Simulation summary

| compound | space group | system | functional | calculated bandgap [eV] | experimental value |
|---|---|---|---|---|---|
| tantalum nitride | - | (11-20) thin film, approximately 10 Å thick, with V on the outermost Ta sites | HSE06 | 0.0 | - |
| (10-10) wurtzite silicon carbide surface | - | H-passivated thin film, t = 5.4 Å | HSE06@PBE | 4.5 | bulk SiC (2H, P63mc): band gap = 3.3 eV (indirect) |
| (0001) α-yttrium trialuminide surface | - | film 6.8 angstroms in thickness | PBEsol | 0.0 | - |
| NiCu4 | - | (001) film, about 11 Å thick ({311} on the underlying cubic axes) | WC | 0.0 | - |
| (110) alpha-tin surface | Fd-3m, #227 | H-passivated thin film, t = 6.9 Å | LDA | 1.0 | bulk Sn (α (gray tin), Fd-3m): band gap = 0.0 eV (zero-gap) |
| orthorhombic ordered CsPbCl1.5Br1.5 | Pmmm, #47 | - | HSE06 | 2.2 | CsPbCl1.5Br1.5 (alloy, Pnma): band gap = 2.6 eV (diffuse reflectance) |
| GeSi2 | Imm2 | - | r²SCAN | 0.8 | - |
| monoclinic In5GaTe2Se4 | Cm, #8 | nanosheet, 1 monolayer | HSE06@PBE | 1.7 | - |
| Mg2CdZnO4 | P3m1 | (11-20) surface, 6.7 Å film | HSE06@PBE | 3.0 | - |
| chalcopyrite AgGaS2 | I-42d | (110) surface, 6.1 Å film | PBE0@PBE | 3.7 | bulk AgGaS2 (I-42d): band gap = 2.64 eV (300 K, direct, absorption) |
| SrAg2Hg | Cmcm | (001) surface, 7.5 Å film | RPBE | 0.0 | - |
| (010) monoclinic ordered Cs0.2K0.8 surface | C2/m, #12 | film 7.4 angstroms in thickness | WC | 0.0 | - |